When Cd2Hg4S3Se3 (space group P3m1) is calculated with TASK, the calculated smallest direct gap is 0.485 eV.
We ran DD-RSH-CAM on C6H18B3Cl6N3Ge3 (space group R3c) and found that its calculated smallest direct gap is 8.287 eV.
When Ba4Au2BiP (space group Pmmm) is calculated with HSE, the calculated smallest direct gap is 0.678 eV.
We ran HSEsol on CaAl2S4 (space group I422) (+1.6% uniaxial strain along [100], other dimensions held) and found that its calculated smallest direct gap is 4.678 eV. In experiments on unstrained CaAl2S4 (Fddd), the band gap is 4.63 eV (single crystal, 300 K, optical energy gap).